{"compound": "HfTi2SiO8", "space_group": "Cmm2", "method": "MACE-MPA-0 (machine-learned potential)", "remark": "without LO-TO splitting", "highest optical phonon frequency at Γ [1/cm]": 805}
{"compound": "VTi2W3", "space_group": "P4/mmm", "method": "r2SCAN meta-GGA", "remark": "without LO-TO splitting", "highest optical phonon frequency at Γ [1/cm]": 274}
{"compound": "Cu3AlGa2O6", "space_group": "C2/m", "method": "MACE-MPA-0 (machine-learned potential)", "remark": "without LO-TO splitting", "highest optical phonon frequency at Γ [1/cm]": 652}
{"compound": "ZrTi2Ni3Si3", "space_group": "P3m1", "method": "DFT (PBEsol)", "remark": "without LO-TO splitting", "highest optical phonon frequency at Γ [1/cm]": 359}
{"compound": "Al2ScZn", "space_group": "F-43m", "method": "DFT (PBEsol)", "remark": "without LO-TO splitting", "highest optical phonon frequency at Γ [1/cm]": 283}
{"compound": "BaCuAs2", "space_group": "Cmcm", "system": "lattice fixed to that of BaPdAs2", "method": "r2SCAN meta-GGA", "remark": "without LO-TO splitting", "highest optical phonon frequency at Γ [1/cm]": 176}
{"compound": "Zn5S4Te", "space_group": "I-4m2", "method": "SevenNet-0 (machine-learned potential)", "remark": "without LO-TO splitting", "highest optical phonon frequency at Γ [1/cm]": 281}
{"compound": "Cu3AsS4", "space_group": "P-43m", "method": "HSE12", "remark": "without LO-TO splitting", "highest optical phonon frequency at Γ [1/cm]": 369}
{"compound": "delafossite AgInO2", "space_group": "R-3m", "system": "-1% uniaxial strain along [11-20]", "method": "DFT (PBEsol)", "remark": "without LO-TO splitting", "highest optical phonon frequency at Γ [1/cm]": 602, "experiment": "unstrained AgInO2 (3-layer polytype, R-3m): highest zone-centre phonon = 614 cm⁻¹ (powder, Raman)"}
{"compound": "K3Zn2F7", "space_group": "I4/mmm", "system": "(100) in-plane biaxial strain of +2.4%, no out-of-plane cell relaxation", "method": "r2SCAN meta-GGA", "remark": "without LO-TO splitting", "highest optical phonon frequency at Γ [1/cm]": 418}
{"compound": "MoP2", "space_group": "Cmc21", "system": "+2% biaxial strain in the (100) plane", "method": "r2SCAN meta-GGA", "remark": "without LO-TO splitting", "highest optical phonon frequency at Γ [1/cm]": 506}
{"compound": "Cd3ZnSe4", "space_group": "R3m", "system": "at p = 3 GPa", "method": "HSE06 hybrid DFT", "remark": "without LO-TO splitting", "highest optical phonon frequency at Γ [1/cm]": 236}